PBE predicts that niobium phosphide (space group I4₁md, No. 109) has a volume per atom of 16 Å³ per atom. LDA gives BN (space group Fmm2) (-2.4% biaxial strain in the (010) plane) an elastic strain energy of 38.17 meV/atom and an average in-plane normal stress (+ tensile, − compressive) of -31.68 GPa. PBEsol predicts that a 2D sheet of WSSe (-1.5% biaxial strain in its plane) (remark: doubtful) has an IP of 5.8 eV. Measurements on CsF (Fm-3m) find a highest zone-centre phonon of 127 cm⁻¹ (film, far-infrared transmission). PBEsol+D3 gives rocksalt cesium fluoride (space group Fm3̄m, No. 225) (+1% biaxial strain in the (001) plane) (remark: without LO-TO splitting) a highest phonon wavenumber at q = 0 (without LO–TO splitting) of 124 cm^-1.